DFT results

Compound  Symmetry  System  Theory  Volume per atom [Å³ per atom]  lab value
ZrO2  C2/m  -  GGA-PBEsol  14.7  ZrO2 (P21/c): volume = 11.70 Å³/atom (diffraction)
cobalt iodide  R-3m  -  rev-vdW-DF2  26.7  -
GaAlAs2  P3m1  -  MACE-MPA-0 (machine-learned potential)  23.6  -
Sn2Si3Ge5  Imm2  +1.5% uniaxial strain along [010]  vdW-DF-cx  24.6  -
GeSiO4  Cmmm  -  GGA-PBE  8.9  -
MoSTe  P3m1  -1% biaxial strain in the (0001) plane  rVV10  21.9  -
mercury sulfide  P6_3mc  -  Stillinger-Weber (force field)  25.1  HgS (F-43m): volume = 25.05 Å³/atom (diffraction)
Zr9Cr3ReC  P63/mmc  -  GGA-PBE  18.3  -